Simulation summary

ordered Sn0.5Ge0.5Te in Imma
functional: GGA-PBE
remark: doubtful: it includes the strain energy of another functional's geometry
ΔH_f: -0.15 eV per atom

GeBiSbTe4 in I-4m2
functional: PW91
ΔH_f: -0.02 eV per atom

ordered GaAs0.5Sb0.5 in P3m1
functional: r²SCAN
ΔH_f: -0.29 eV per atom

CaPbZr2O6 in P4/mmm
functional: GGA-PBE
remark: doubtful: it includes the strain energy of another functional's geometry
ΔH_f: -2.78 eV per atom

YScAlN3 in P2_1
functional: GGA-PBE
ΔH_f: -1.52 eV per atom

SnZrSi2O8 in P3m1
functional: GGA-PBEsol
ΔH_f: -2.39 eV per atom

MgGeNP in P3m1
functional: GGA-PBEsol
ΔH_f: -0.42 eV per atom

ordered Hf0.6Ti0.4Te2 in P-3m1
functional: PBE+D3(BJ)
ΔH_f: -0.77 eV per atom

Sc2ZnO4 in R3m
functional: TPSS
remark: doubtful: it includes the strain energy of another functional's geometry
ΔH_f: -2.89 eV per atom

ordered Ga0.5Al0.5BN2 in Cm
functional: TPSS
remark: doubtful: it includes the strain energy of another functional's geometry
ΔH_f: -0.75 eV per atom

WTeReSe9 in P3m1
functional: GGA-PBEsol
ΔH_f: 0.14 eV per atom

GaS in Fm-3m
functional: r²SCAN
remark: doubtful: it includes the strain energy of another functional's geometry
ΔH_f: -0.48 eV per atom
expt.: GaS (P63/mmc): formation enthalpy -46.4 kcal/mol (298 K, combustion calorimetry)

Ba2AlTaO6 in Fm-3m
functional: GGA-PBE
ΔH_f: -2.99 eV per atom

ordered Ba0.5Ca0.5ZrO3 in P4/mmm
functional: GGA-PBE
ΔH_f: -3.22 eV per atom

Ta4NbMo3C4 in Pm
functional: GGA-PBEsol
ΔH_f: -0.46 eV per atom

ZrTa3C4 in R-3m
functional: PET-MAD-S 1.6 (machine-learned potential)
ΔH_f: -0.83 eV per atom

NiPtS2 in P-3m1
functional: GGA-PBEsol
ΔH_f: -0.18 eV per atom

ordered Cd0.5Zn0.5SnO3 in R3
functional: r²SCAN
ΔH_f: -1.67 eV per atom

Sr2ZrSnO6 in I4/m
functional: GGA-PBEsol
ΔH_f: -2.87 eV per atom

Ge2SbGaTe5 in P3m1
functional: PET-MAD-S 1.6 (machine-learned potential)
remark: doubtful: it includes the strain energy of another functional's geometry
ΔH_f: -0.11 eV per atom

ordered Hg0.5Mg0.5S0.75Se0.25 in P3m1
functional: SevenNet-l3i5 (machine-learned potential)
ΔH_f: -0.72 eV per atom

Al3B5Sb8 in Imm2
functional: DFT-LDA
ΔH_f: 0.60 eV per atom

C15 CaPd2
functional: r²SCAN
ΔH_f: -0.72 eV per atom

Sn3C in P3m1
functional: GGA-PBE
ΔH_f: 0.54 eV per atom

Hf2W3N5 in R-3m
functional: GGA-PBE
remark: doubtful: it includes the strain energy of another functional's geometry
ΔH_f: -0.69 eV per atom

Ti2Ta in P3m1
functional: r2SCAN+rVV10
remark: doubtful: this method may have relaxed the cell to another structure than the given one
ΔH_f: 0.08 eV per atom

Al2TaCo3 in Cm
functional: r²SCAN
remark: doubtful: it includes the strain energy of another functional's geometry
ΔH_f: -0.15 eV per atom

CoNiCu2 in P3m1
functional: DFT-LDA
remark: doubtful: it includes the strain energy of another functional's geometry
ΔH_f: 0.10 eV per atom

BaIn2SiGe in I4mm
functional: r²SCAN
remark: doubtful: it includes the strain energy of another functional's geometry
ΔH_f: -0.28 eV per atom

NiWO4 in Cmmm, spin-polarized, FM
functional: optB88-vdW
ΔH_f: -1.89 eV per atom
expt.: NiWO4 (P2/c): formation enthalpy -1130 kJ/mol (298 K, Kubaschewski's thermochemical tables)

ordered MoGe0.5Si1.5 in Amm2
functional: BLYP
ΔH_f: -0.02 eV per atom

NaLiMn2S4 in Pm
functional: MACE-MPA-0 (machine-learned potential)
ΔH_f: -0.68 eV per atom